DFT results

Hf2WIrO8 [Cmmm] by TPSSh → calculated widest DOS gap near the Fermi level EF 0.752 eV, calculated energy gap between occupied and unoccupied states 0.752 eV, largest local magnetic moment (spin contribution) 0.791 μB
Sr-åkermanite (Sr2MgSi2O7), Au_Mg, 1/4 substitution by HSE → calculated widest DOS gap near the Fermi level EF 2.841 eV, calculated energy gap between occupied and unoccupied states 1.911 eV, total magnetization of the cell 1 μB, largest local magnetic moment (spin contribution) 0.402 μB; vs expt.: undoped Sr2MgSi2O7 (P-421m): optical gap 7.0 eV (roughly, between 10 K and room temperature, from the excitation spectra of Eu²⁺)
CsGdS2 [P63/mmc], neutral V_Gd, 32-atom supercell by HSE (remark: doubtful: the k-mesh, or the interpolation on it, may be too coarse) → calculated widest DOS gap near the Fermi level EF 1.962 eV
CsLaIn2I6 [R3] by GGA-PBEsol → calculated widest DOS gap near the Fermi level EF 1.947 eV, calculated energy gap between occupied and unoccupied states 1.947 eV
Rb2ZrCl4Br2 [C2/m], In_Zr, 1/4 substitution by B1WC → calculated widest DOS gap near the Fermi level EF 3.688 eV, largest local magnetic moment (spin contribution) 0.133 μB; vs expt.: undoped Rb2ZrCl4Br2 (alloy, Fm-3m): optical gap 3.78 eV (optical band gap)
SnPt2S2Se4 [Cm], neutral V_Se (site 2 of 4), 36-atom supercell by HSE06+D3(BJ) → calculated widest DOS gap near the Fermi level EF 0.535 eV, calculated energy gap between occupied and unoccupied states 0.535 eV
β-InSe [P63/mmc], Cu substituting for In, 1 in 16 by DD-RSH-CAM → calculated widest DOS gap near the Fermi level EF 0.752 eV, calculated energy gap between occupied and unoccupied states 0.752 eV; vs expt.: InSe (P63/mmc): band gap 1.34 eV (as the energy of the lowest free exciton, at 17 K, by optical absorption, on a single crystal)
wurtz-kesterite Li2ZnSnS4 by HSE → calculated widest DOS gap near the Fermi level EF 3.416 eV, calculated energy gap between occupied and unoccupied states 3.416 eV; vs expt.: band gap 2.87 eV (powder, diffuse reflectance)